Simulation summary

hexagonal ZrMoSi [P-62m, hexagonal], pressurized to 3 GPa by PBEsol => mean density of states in a window of roughly ±0.2 eV centred on EF 1.042 states/eV per atom
InGa2As3 [Imm2], +4.5% uniaxial strain along [001] by PBEsol => E_strain 10.43 meV atom⁻¹, applied uniaxial stress (σ > 0 for tension) 3.175 GPa
Sn2GeSiO8 [Cmm2] by PBEsol (remark: without LO-TO splitting) => ω_max(Γ) 811 cm⁻¹
t-elemental selenium, ε_[11-20] = -1.5%, uniaxial by GLLB-SC => computed VBM–CBM gap 1.46 eV [experiment: unstrained Se (P3121): band gap = 1.86 eV]
rutile niobium(IV) oxide by vdW-DF-cx => mean density of states in a window of roughly ±0.2 eV centred on EF 0.503 states/eV per atom
R-diniobium pentoxide [C2/m, monoclinic] by PW91 => mean atomic volume 14.7 A^3/atom [experiment: volume = 14.64 Å³/atom (diffraction)]
orthorhombic ordered CsNbI1.5Br1.5 [Amm2, orthorhombic], biaxially strained by -0.5% in the (001) plane by LDA => lattice constant a 5.722 Å, unit cell dimension b 7.947 Å, lattice constant c 14.16 Å, mass per unit volume 5.530 g/cm3, mean nearest-neighbor separation 2.860 Å, shortest Br–neighbor distance in the first coordination shell 2.670 Å
olivine-type LiCdPO4, ε_[100] = -2.25%, uniaxial by PET-OMAD-S (machine-learned potential) => mean atomic volume 11.5 A^3/atom [experiment: unstrained LiCdPO4 (Pna21): volume = 11.54 Å³/atom (diffraction)]
monoclinic WTiV2O8 [P2/m, monoclinic], pressurized to 4 GPa by PBEsol => magnetic moment 0.28 μB/atom
cubic perovskite potassium trifluoronickelate, biaxially strained by +1.6% in the (001) plane by r2SCAN (remark: doubtful) => mean atomic volume 12.7 A^3/atom
CoNi4Si10 [I4/mmm] by PBEsol => mean atomic volume 13.0 A^3/atom
tetragonal ordered Sc0.25In0.25Al0.5N [P-42m, tetragonal] by PBE => electron effective mass 0.26 mₑ
HfRuN2 [P4/mmm] by PET-OMat-S (machine-learned potential) => mean atomic volume 10.8 A^3/atom
orthorhombic Ni3Pd [Cmmm, orthorhombic], pressurized to 8 GPa by PBE => mean carrier speed at the Fermi energy 2.921 10⁵ m/s, spin polarization near the Fermi level -63.97 %, largest local spin magnetic moment μ_spin 0.665 μ_B
tetragonal Pd3Bi2AlI2 [I-4m2, tetragonal] by PBE+D3(BJ) => mean atomic volume 24.5 A^3/atom
rhombohedral SnHfO3 [R-3, rhombohedral], biaxially strained by +3% in the (0001) plane by LDA (remark: doubtful: it relaxed to a cell whose proportions differ from the given one's by over 8%) => mean atomic volume 16.0 A^3/atom